Computed values

A neutral vacancy on the Mg sublattice (V_{Mg}) in monoclinic Mg3TeSe2 (Cc) (Mg-rich conditions) was studied in r²SCAN+rVV10, where its ΔEf equals 4.58 eV.

Measurements on Y3Fe5O12 (Ia-3d) find a formation enthalpy of -4980 kJ/mol (cubic garnet, powder, 298 K, oxide melt drop solution calorimetry). Within r²SCAN, Y3Fe5O12 garnet is found to have an E_f of -2.55 eV/atom.

Within r²SCAN, monoclinic Bi2MgSnO6(110) surface (P2_1/c) is found to have a surface energy per unit area of 0.94 J/m2.

Cu8Sn3RuSe4S8 (Cm) was studied in r²SCAN, where its E_f equals -0.36 eV/atom.

Within r²SCAN+rVV10, tetragonal RbIn4 (I4/mmm) is found to have an area fraction of {001} facets in the Wulff shape of 7.3 %.

A C substitutional on N (C_{N}) in rhombohedral MgTiN2 (R-3m) was studied in the study of a defect (r²SCAN, against HSE06's band edges), where its defect formation energy E_f (EF at midgap, most favorable chemical potentials) equals 1.62 eV.

Within r²SCAN+rVV10, tetragonal Ga4GeAs2Te(101) surface (I-42m) is found to have a surface energy per unit area of 0.87 J/m2.

Within r²SCAN, monoclinic Ca3CePt4 (Pm) is found to have a maximum on-site magnetic moment of 0.78 Bohr magnetons, a magnetic polarization J of 0.00 T, a magnitude of the spin polarization at the Fermi level of 0.00 % and an energy of the lowest non-ferromagnetic order relative to the ferromagnetic state of -5 meV per magnetic atom.

Within the study of adsorption in HSE06 (starting from r²SCAN's structures), tetragonal BaNb4O6(001) surface (P4/mmm) is found to have a CO adsorption energy (HSE06) of -0.818 eV.

orthorhombic Cd2ZnO3 (Imm2) was studied in DD-r²SCANH with spin-orbit coupling, where its bandgap difference (lowest direct − fundamental, DD-r2SCANH) equals 0.00 eV.

Within r²SCAN+rVV10, BaTe2F10 (C2/c) is found to have a self-trapping energy EST for electrons of 2.06 eV and a self-trapped electron level depth of 4.73 eV.

Within r²SCAN, monoclinic Zr3SnO8(010) surface (P2) is found to have a surface energy per unit area of 1.39 J/m2.

In the lab, Zn2TiO4 (Fd-3m) shows a formation enthalpy of -393.1 kcal/mol (298 K). orthorhombic Zn2TiO4 (Imma) was studied in r²SCANh, where its E_f equals -2.38 eV/atom.

Within r²SCAN+rVV10, tetragonal LiBiS2 (I4_1/amd) is found to have an E_f of -0.85 eV/atom.

Within r²SCAN, orthorhombic MnPt5(131) surface (Cmmm) is found to have a *CO adsorption energy ΔE from r2SCAN of -1.86 eV, a r²SCAN adsorption energy of C of 2.65 eV and a r2SCAN adsorption energy of C relative to that of CO of 4.50 eV.

Within r²SCAN+rVV10, cubic In27AsP26 (F-43m) is found to have an E_f of -0.35 eV/atom.